As measured, Mg3Pt (P63/mmc) has a volume of 18.87 Å³/atom (diffraction). At the HSE06 hybrid DFT level, Mg₃Pt in Pm3̄m shows a volume of 17.8 Å³ per atom. According to r2SCAN meta-GGA, BaCuO₃Sr in Pmmm ((1,1) superlattice) (remark: doubtful) has a net magnetic moment of 0.04 μB per atom. At the rSCAN level, NbS₄Ta in P6̄m2 ((1,1) superlattice) (remark: doubtful: it includes the strain energy of another functional's geometry) shows a formation energy of -1.23 eV per atom. According to HSE06 hybrid DFT, SrMg2As2 in I4/mmm has a mean electron effective mass of 0.26 electron masses. At the DFT-LDA level, Fe₂Ni₂TaZn in P4̄m2 ((2,2) superlattice) (remark: doubtful) shows a formation energy of -0.21 eV per atom. At the PET-MAD-S 1.6 (machine-learned potential) level, S₃TaTe in Ama2 shows a formation energy of -0.64 eV per atom. At the HSE06 hybrid DFT level, HfInTi₃Zr₃ in P6̄m2 ((1,1) superlattice) shows a density of states within about 0.4 eV of the Fermi level of 0.616 states/eV per atom. At the WC level, Cu₂HgS₂SbSe₂ in Fmm2 ((1,1) superlattice) shows a reflectance at 589 nm of 37.60 %, a refractive index at 589 nm of 3.270, an extinction coefficient at 589 nm of 1.652, a refractive index at 193 nm of 1.662 and an extinction coefficient at 193 nm of 1.966. According to r2SCAN meta-GGA, AgCsF₅K in Pmmm ((3,3) superlattice) has a volume of 20.1 Å³ per atom. In the lab, Ag3Sn (Pmmn) shows a volume of 18.49 Å³/atom (diffraction). At the r2SCAN meta-GGA level, Ag₃Sn in I4/mmm shows a volume of 18.9 Å³ per atom. According to r2SCAN meta-GGA, AlInSe₃ in R3m (remark: doubtful: it includes the strain energy of another functional's geometry) has a formation energy of -0.82 eV per atom. At the OFR2 level, BaFeO₆RuSr in F4̄3m ((1,1) superlattice) (remark: not the ground state; doubtful: it includes the strain energy of another functional's geometry) shows a formation energy of -2.00 eV per atom. According to r2SCAN+rVV10, GeNa₄O₆Si in Cm ((2,2) superlattice) (remark: doubtful) has a hole mass (harmonic mean over directions) of 4.816 m_e. According to MS-PBEl, CeO₄Sn in P4/mmm ((1,1) superlattice) has a calculated band gap of 0.95 eV. At the HSE06 hybrid DFT level, Ba₂Cu₂La₂S₃Se₃ in P1̄ ((2,2) superlattice) shows a mean distance from Se to its nearest neighbour of 2.662 Å. According to DFT (PBEsol), hafnium diantimonide in P4/nmm has a bulk modulus of 96 GPa. According to HSE12s, As₂CdFr₂Zn in P6̄m2 ((1,1) superlattice) has a bulk modulus of 28 GPa. According to HSE06 hybrid DFT, Zn2SeS in P4/nmm (4 + 4 superlattice) has a density of states within about 0.4 eV of the Fermi level of 0.103 states/eV per atom. According to r2SCAN meta-GGA, CrMn in P4/mmm ((3,3) superlattice) (remark: doubtful) has a net magnetic moment of 1.28 μB per atom. As measured, CuAl0.5Ga0.5O2 (alloy, R-3m) has a band gap of 2.84 eV (optical absorption). At the HSE06 hybrid DFT level, AlCu₂GaO₄ in P3̄m1 ((1,1) superlattice) shows a calculated band gap of 2.87 eV. According to HSE06 hybrid DFT, CSeY₂ in R3m has a density of 5.560 g/cm³, a mean distance to the nearest neighbour of 2.627 Å, a lattice constant a of 3.721 Å, a lattice constant c of 20.09 Å and a mean distance from Se to its 6 nearest neighbours of 2.943 Å. According to r2SCAN+rVV10, a sheet of SnAt2 (two layers, parallel, At over Sn) has a lattice constant a of 4.533 Å, a mean distance to the nearest neighbour of 3.263 Å, a height between the outermost atoms of 11.18 Å and a spacing of the two layers' centres of 7.287 Å. At the SCAN+rVV10 level, YPt2Pb in P63/mmc shows a density of states within about 0.4 eV of the Fermi level of 0.461 states/eV per atom. At the PET-OMat-S (machine-learned potential) level, Mn2Fe4SiGe in P4/mmm (2 + 2 superlattice) shows a formation energy of -0.20 eV per atom.